Computed values

r2SCAN+D3(BJ) gives Nb5Ag in Cmmm (-1.5% uniaxial strain along [100]) a calculated electronic band gap of 0.00 eV.
PBEsol predicts that FePt<sub>2</sub>Cu in P4/mmm, no. 123 (remark: without LO-TO splitting) has a top zone-centre optical mode of 264 cm-1.
r2SCAN predicts that rhombohedral lanthanum aluminum oxide in R-3c, no. 167 (under uniaxial strain of -1.6% in the [0001] direction) has a lowest zone-center optical phonon frequency (negative if imaginary) of 65.47 cm-1, an average lattice thermal conductivity at 300 K of 12.50 W/m·K, a lattice thermal conductivity perpendicular to the c axis at 300 K of 11.75 W/m·K, a c-axis κ<sub>lat</sub> at 300 K of 14.01 W/m·K and a mean phonon thermal conductivity κ<sub>ph</sub> at 300 K, excluding phonon-isotope scattering of 12.51 W/m·K. Experimentally, unstrained LaAlO3 (R-3c) has a thermal conductivity of 9 W/(m K) (295 K) and a thermal conductivity of 0.32 W/(cm K) (single crystal, substrate at superconducting YBCO bolometer operating temperature).
PBEsol+DMFT gives Ti2Ge in Fmmm a maximum long-time d-shell magnetic moment in the paramagnetic phase of 0.246 μB, a largest instantaneous d-shell moment m<sub>inst</sub> of 1.667 μB and a mass enhancement factor of 1.238.
LDA predicts that As<sub>2</sub>Sb<sub>2</sub>S<sub>3</sub> in R-3m, no. 166 has a volume per atom of 21.5 A^3/atom.
HISS gives In<sub>2</sub>AlNAs<sub>2</sub> in I-4m2, no. 119 a calculated electronic band gap of 0.50 eV.
HSE06 predicts that In2SeCl4 in I4/mmm (remark: without LO-TO splitting) has a top zone-centre optical mode of 266 cm-1.
r2SCAN gives BaTiV<sub>2</sub>O<sub>8</sub> in P-3m1, no. 164 a calculated direct gap E<sub>g</sub>,dir of 2.658 eV.
HSE06 predicts that K<sub>2</sub>MnCl<sub>4</sub>Br<sub>2</sub> in I4/mmm, no. 139 ((001) plane strained biaxially by +2.4%) has a lowest zone-center optical phonon frequency (negative if imaginary) of -29.51 cm-1.
LDA predicts that SnPbGe<sub>4</sub>S<sub>2</sub>Te<sub>4</sub> in Cm, no. 8 (remark: doubtful: it includes the strain energy of another functional's geometry) has a mixing energy relative to SnGe<sub>2</sub>STe<sub>2</sub> and PbGe<sub>2</sub>STe<sub>2</sub> in the P3m1 structure of -0.693 meV per atom.
r2SCAN gives Ta<sub>4</sub>PdPt<sub>5</sub> in Amm2, no. 38 a volume per atom of 16.0 A^3/atom.
r2SCAN gives TiNb2Al in P42/mmc a ΔE<sub>f</sub> of -0.24 eV/atom.